Computed values

Q: What does PW91 give for NbHfN (space group P3m1) (cell parameters taken from HfMoN)?
A: The computed VBM–CBM gap is 0.00 eV.

Experiment gives HInO2 (Pmn21) an optical gap of 3.7 eV (at an unstated temperature, by diffuse reflectance, on a powder).
Q: What does HSE06@PBE give for HInO₂ (space group Pmn2₁)?
A: The computed E_g (direct) is 3.576 eV.

Q: What does LAK give for Nb (space group Im3̄m)?
A: The density of states within about 0.4 eV of the Fermi energy is 1.400 states/eV per atom.

Task: estimate the DFT (r2SCAN) result for AgTa₂ (space group P3̄m1).
Answer: density of states within about 0.2 eV of the Fermi energy 0.663 states/eV per atom, ⟨v_F⟩ 5.412 10⁵ m/s, free-carrier plasma energy averaged over all directions 6.376 eV, Drude ħω_p (ab-plane component) 4.574 eV, Drude plasma frequency for light polarized along c 8.952 eV and direction-averaged resistivity scaling figure of merit (ρ_0λ) 8.596 10⁻¹⁶ Ω m²

Q: What does Tersoff (force field) give for wurtzite ZnO (space group P6₃mc) ((0001) plane strained biaxially by +3.6%)?
A: The E_strain is 20.81 meV atom⁻¹ and the mean in-plane stress σ_∥ (positive = tensile) is 7.572 GPa.

Q: What does DFT-PBEsol give for MoCoCu2 (space group P4mm) (on the lattice of TiCoCu2)?
A: The Drude plasma frequency for light polarized along c is 3.814 eV, the direction-averaged resistivity scaling figure of merit (ρ_0λ) is 9.918 10⁻¹⁶ Ω m², the ρλ perpendicular to the c-axis is 11.76 10⁻¹⁶ Ω m² and the ρλ product along [001] is 7.553 10⁻¹⁶ Ω m².

Task: estimate the MACE-MPA-0 (machine-learned potential) result for half-Heusler AlLiSi ((110) plane strained biaxially by -1%).
Answer: E_strain 1.474 meV atom⁻¹ and mean in-plane stress σ_∥ (positive = tensile) -1.395 GPa

Q: What does PBE+D3(BJ) give for tetragonal SiS₂ ((001) plane strained biaxially by -4.5%, remaining dimensions unchanged)?
A: The computed VBM–CBM gap is 2.32 eV.

Task: estimate the DFT-PBEsol result for CuNi (space group P4/mmm) (cell parameters taken from AuCu).
Answer: density of states within about 0.2 eV of the Fermi energy 1.549 states/eV per atom, ⟨v_F⟩ 2.162 10⁵ m/s, spin polarisation of the electronic states near the Fermi level -71.67 % and maximum local spin moment 0.401 μ_B

Task: estimate the r2SCAN+rVV10 result for Tl₂CdTe₄ (space group I4̄).
Answer: computed VBM–CBM gap 0.18 eV

Q: What does DFT (LDA) give for WP (space group P6̄m2)?
A: The ρλ perpendicular to the c-axis is 11.84 10⁻¹⁶ Ω m² and the ρλ product along [001] is 8.000 10⁻¹⁶ Ω m².

Task: estimate the revPBE result for ZrNbN2 (space group P-6m2).
Answer: density of states within about 0.2 eV of the Fermi energy 0.400 states/eV per atom and ⟨v_F⟩ 4.109 10⁵ m/s